DFT results

Crystal; Symmetry; System; Method; Remark; Result; experiment
rhombohedral ordered HfPtGe0.5Sn0.5; R3m, No. 160; -; PBEsol; -; elastic Debye temperature 279.7 K; -
trigonal Cs2LiInCl6; P-3m1, No. 164; -; PBEsol; -; volume 28.1 Å³/atom; Cs2LiInCl6 (R-3m): volume = 28.02 Å³/atom (diffraction)
tetragonal Pt2Pd3; I4/mmm, No. 139; +1.5% biaxial strain parallel to (110), zero out-of-plane strain; PBEsol+DMFT; -; "largest lasting moment of a d shell in the paramagnet 0.106 μB; largest instantaneous moment of a d shell 0.783 μB; mass enhancement of the quasiparticles 1.098"; -
monoclinic KHF; C2/m, No. 12; -; DSH; -; calculated smallest direct gap 12.65 eV; -
TaMnIrAl; F-43m; -; optPBE-vdW; -; bulk modulus 232 GPa; -
tetragonal TiFe2Cr; P4/mmm, No. 123; -; PBEsol; -; net moment 0.45 μB/atom; -
hexagonal AsSeCl; P63mc, No. 186; -; LDA; -; "hole mass (harmonic mean over directions) 0.701 m_e; shear modulus (Hill average) 20.23 GPa; Young's modulus (Hill average) 50.81 GPa; elastic constant C11 90.70 GPa; elastic constant C12 29.13 GPa"; -
orthorhombic Ba2SrNa; Cmmm, No. 65; -; HSE06; doubtful: it includes the strain energy of another functional's geometry; energy of formation 0.00 eV/atom; -
tetragonal LaAgOSe; P4/nmm, No. 129; +1% uniaxial deformation along [001]; r2SCAN; -; static permittivity 22.3; -
hexagonal MgTi2B6; P6/mmm, No. 191; -; PBEsol+DMFT; -; "largest lasting moment of a d shell in the paramagnet 0.043 μB; largest instantaneous moment of a d shell 1.551 μB; mass enhancement of the quasiparticles 1.078"; -
tetragonal Ca2OPo; P4/nmm, No. 129; -; GAM; -; bulk modulus 42 GPa; -
rhombohedral Sc2Co3Ga; R-3m, No. 166; +1% uniaxial deformation along [1-100]; TASK; -; calculated band gap 0.00 eV; -
rutile NbO2; P42/mnm; at 2.5 GPa; MS-PBEl; -; density of states within about 0.2 eV of the Fermi level 0.453 states/eV per atom; -
monoclinic ordered In0.6Ga0.4P0.8Sb0.2; Cm, No. 8; shear strain of +1.5% between the [100] and [010] directions; HSE06; -; lowest optical phonon at the zone centre (negative if imaginary) 60.72 cm⁻¹; -
monoclinic Cd2Sn2As2BiSb; C2, No. 5; -; HSE06; doubtful: the gap is so narrow that the bands may be crossed or inverted; calculated band gap 0.09 eV; -
cubic ordered Ba0.5Sr0.5FeS3; Fm-3m, No. 225; -; r2SCAN; -; "density of states within about 0.2 eV of the Fermi level 0.522 states/eV per atom; spin polarisation near the Fermi level -31.64 %; largest spin moment on one atom 3.309 μB"; -
triclinic KYIn2I5Cl; P1, No. 1; -; BEEF-vdW; -; energy of formation -1.38 eV/atom; -
SrZnSi2N4; I-4; -; MS1; -; volume 11.9 Å³/atom; -
rhombohedral Cu5Pd; R32, No. 155; -; AM05; doubtful: it includes the strain energy of another functional's geometry; energy of formation -0.04 eV/atom; -
Pb3SnSTe3; R3m; -1% uniaxial strain along [0001]; HSE06; -; "calculated smallest direct gap 0.773 eV; energy relative to the unstrained cell 0.293 meV/atom; uniaxial stress, positive in tension -0.328 GPa"; -
hexagonal AgLuZn; P-62m, No. 189; -; SevenNet-l3i5 (machine-learned potential); doubtful: it relaxed to a cell whose proportions differ from the given one's by over 8%; "shear modulus (Hill average) 20.01 GPa; Young's modulus (Hill average) 55.25 GPa; elastic constant C11 109.3 GPa; elastic constant C12 64.58 GPa; elastic constant C13 68.89 GPa; elastic constant C33 79.53 GPa"; -
orthorhombic ordered Ga0.2Al0.8N; Immm, No. 71; +1.5% uniaxial deformation along [010]; PET-OMat-S (machine-learned potential); -; "energy relative to the unstrained cell 1.717 meV/atom; uniaxial stress, positive in tension 4.039 GPa"; -
monoclinic ordered In0.25Al0.25Ga0.5As; Cm, No. 8; -; HSE06; -; "density 4.976 g/cm³; mean distance to the nearest neighbour 2.475 Å; lattice constant a 13.57 Å; lattice constant b 4.088 Å; lattice constant c 7.098 Å; β of the conventional cell 99.96 °"; -
tetragonal MgTiRu2; P4/mmm, No. 123; -; PBEsol; -; phonon-limited resistivity at 300 K 15.8 μΩ cm; -